Computed values

compound; symmetry; system; theory; result; experiment
Ga2SnGeS6; Fdd2, No. 43; -; vdW-DF3-opt2; E_form -0.53 eV per atom; -
tetragonal WSi2; I4/mmm; -; DFT-HSE06; mean atomic volume 13.3 Å³/atom; volume 13.48 Å³/atom (diffraction)
cadmium thiogallate (CdGa2S4); -; -; PBE0; calculated band-gap energy 3.95 eV; band gap 3.44 eV (single crystal, photoelectric measurements)
rocksalt europium selenide; -; -; HSE06+D3; E_form -2.36 eV per atom; formation enthalpy -392.4 kJ/mol (rock-salt, 298 K)
PbCl2-type thorium disulfide; Pnma, No. 62; -; RPBE; calculated minimum direct band gap 1.27 eV; -
t-sodium thiophosphate; -; -; r2SCAN0; E_form -1.10 eV per atom; -
chalcopyrite copper gallium sulfide; I-42d, No. 122; -; LAK, under hydrostatic pressure; K0 84 GPa; bulk modulus 96 GPa
molybdenum pentafluoride; C2/m, No. 12; -; r2SCAN0; calculated minimum direct band gap 3.69 eV; -
malayaite (CaSnSiO5); -; -; vdW-DF3-opt2; "lattice parameter a 6.690 Å; b-axis lattice constant 8.950 Å; lattice parameter c 7.162 Å; β angle 113.31 deg"; a = 6.668 Å (X-ray diffraction, on the paper's own axes)
Pr2Te4O11; C2/c, No. 15; -; vdW-DF-cx; E_form -1.89 eV per atom; -
corundum-type vanadium sesquioxide; R-3c, No. 167; -; rev-vdW-DF2; "longitudinal acoustic velocity (vL) 8.18 km s⁻¹; vT 4.36 km s⁻¹; Debye temperature TD 673 K"; longitudinal speed of sound 7.517 km/s (α-Al2O3 type (trigonal), single crystal, 273 K, Hill average, ultrasonic pulse), transverse speed of sound 4.058 km/s (α-Al2O3 type (trigonal), single crystal, 273 K, Hill average, ultrasonic pulse), Debye temperature 580 K
manganese(II,III) oxide; I41/amd, No. 141; r2SCAN+U relaxed structure; CAM-B3LYP; calculated band-gap energy 6.00 eV; -
gallium antimonide; -; -; LAK; zone-center TO phonon frequency 215 cm⁻¹; zone-centre TO phonon 223.6 cm⁻¹ (cubic, 298 K, Raman scattering)
delafossite silver indium oxide; -; geometry optimized with r2SCAN; DD-r2SCANH with spin-orbit coupling; calculated minimum direct band gap 3.09 eV; smallest direct gap 3.0 eV (3-layer polytype, powder, diffuse reflectance)
Na3VB6O13; P212121, No. 19; -; r2SCAN+D3; calculated band-gap energy 3.82 eV; -
zincblende copper(I) chloride; F-43m, No. 216; -; BLYP; mean atomic volume 21.5 Å³/atom; volume 19.90 Å³/atom (diffraction)
Mn15Si26; I-42d; -; B3LYP; mean atomic volume 12.7 Å³/atom; volume 12.18 Å³/atom (diffraction)
silver orthoperiodate; R-3c, No. 167; -; revTPSS; mean atomic volume 13.4 Å³/atom; volume 13.63 Å³/atom (diffraction)
foordite (tin niobate); -; -; DFT-PBE; "lattice parameter a 17.352 Å; b-axis lattice constant 4.923 Å; lattice parameter c 5.672 Å"; SnNb2O6 (C2/c): a = 17.12 Å (film, 20 nm, X-ray diffraction, on the paper's own axes)
sillenite Bi12GeO20; -; -; BEEF-vdW; mean atomic volume 17.0 Å³/atom; volume 15.82 Å³/atom (diffraction)
D03 Fe3Ga; Fm-3m; -; OFR2; E_form -0.07 eV per atom; -
sodium hexatitanate; C2/m, No. 12; -; B3LYP; calculated band-gap energy 4.86 eV; band gap 3.5 eV (powder)
tetraindium tritelluride; Pnnm, No. 58; -; revPBE; E_form -0.30 eV per atom; formation enthalpy -235.5 kJ/mol (powder, 298.15 K, bomb calorimetry of the reaction with Te to InTe)
NaIn(TeO3)2; Pbca, No. 61; -; rVV10; calculated minimum direct band gap 2.86 eV; -
rocksalt potassium bromide; Fm-3m, No. 225; -; HSE06+D3; K0 18 GPa; bulk modulus 14.8 GPa (NaCl structure, 298 K, adiabatic)
calcium carbide; I4/mmm, No. 139; -; OFR2; mean atomic volume 15.4 Å³/atom; CaC2 (P-1): volume 16.32 Å³/atom (diffraction)
magnesium chromite; Cmcm, No. 63; -; DFT (LDA); "c33 418 GPa; c44 126 GPa; c66 145 GPa"; -
nickel; -; -; BEEF-vdW; "longitudinal acoustic velocity (vL) 5.86 km s⁻¹; vT 3.19 km s⁻¹; Debye temperature TD 470 K"; longitudinal speed of sound 6040 m/s (298 K), transverse speed of sound 3000 m/s (298 K), Debye temperature 441 K (calorimetric, limit at 0 K)
Y3Ga5O12 garnet; -; -; HSE06+D3; Debye temperature TD 588 K; Debye temperature 585 K (garnet, from elastic constants)
rocksalt lead telluride; -; -; RPBE; "c33 90.1 GPa; c44 13.7 GPa; c66 13.7 GPa"; C44 13.43 GPa (single crystal, 303.2 K)
Ca2Fe2O5; Pnma; -; LAK; K0 135 GPa; -
Tb3Fe5O12; Ia-3d; -; LAK; K0 161 GPa; -